| formula | symmetry | case | theory | volume [Å³ per atom] | experiment |
|---|---|---|---|---|---|
| Y-Ag-Zn compound YAg2Zn2 | I4/mmm, No. 139 | - | SG4 | 18.7 | - |
| Cd-Zn-Al compound Cd4Zn2Al | I4/mmm, No. 139 | - | optB86b-vdW | 20.7 | - |
| Zn8SSe7 | P3m1 | - | PET-OMAD-S (machine-learned potential) | 22.0 | - |
| TaMo3Se7Te | P3m1, No. 156 | under 4.5 GPa | SCAN+rVV10 | 19.8 | - |
| ordered Ga0.25Al0.75As0.5P0.25Sb0.25 | Pm, No. 6 | - | DFT-LDA | 23.1 | - |
| Au2HgCl2Br2 | C2, No. 5 | - | PET-OMAD-S+D3(BJ) (machine-learned potential) | 24.8 | - |
| scandium indium nitride (ScIn5N6) | P-4m2, No. 115 | - | PET-OMat-S (machine-learned potential) | 15.9 | - |
| ordered Cd0.75Hg0.25S0.25Te0.75 | Pm, No. 6 | under 3 GPa | PET-OMat-S (machine-learned potential) | 31.5 | - |
| Sn2Si2CGe3 | Amm2, No. 38 | - | r2SCAN meta-GGA | 21.5 | - |
| vanadium silicide (VSi2) | Fddd, No. 70 | (100) plane strained biaxially by -1% | SevenNet-l3i5 (machine-learned potential) | 12.6 | unstrained VSi2 (P6422): volume 12.82 Å³/atom (diffraction) |
| PbZn3Se2Te2 | Pm, No. 6 | - | PET-OMat-S (machine-learned potential) | 29.6 | - |
| MgTe | Fm-3m | +1% biaxial strain in the (001) plane | PET-OMat-S (machine-learned potential) | 27.0 | unstrained MgTe (P63mc): volume 33.00 Å³/atom (diffraction) |